Calculated properties

We ran mBEEF on Ga3InBAs5 [R3m] (external pressure of 4 GPa) and found that its computed band gap is 0.00 eV.
When LiGaS2 [Pmn21] is calculated with HSE06, the computed band gap is 2.62 eV. Experimentally, LiGaS2 (orthorhombic Pna21) has a band gap of 4.15 eV (single crystal, optical absorption).
When 1T-PtS2 [P-3m1] is calculated with rVV10, the harmonic mean of the directional hole effective masses is 0.712 m₀.
We ran Stillinger-Weber (force field) on Cd4HgS3Te2 [Cm] and found that its average volume per atom is 28.1 Å³ per atom.
We ran PET-OMat-S (machine-learned potential) on AlPtSr2 [R3m] and found that its average volume per atom is 34.3 Å³ per atom.
When Ru3Nb2Ta3 [Cmmm] is calculated with WC, the electronic density of states near the Fermi level (within about 0.2 eV) is 0.722 states/eV per atom.
When gamma′-trinickel aluminide (+1.6% strain along [111], no Poisson relaxation) is calculated with r2SCAN, the magnetic moment per atom is 0.22 μB per atom. Measurements on unstrained Ni3Al (Pm-3m) find a saturation moment per atom of 0.0563 μB (magnetization measurement).
When PbPdMgLi [F-43m] is calculated with PBEsol, the computed band gap is 0.00 eV.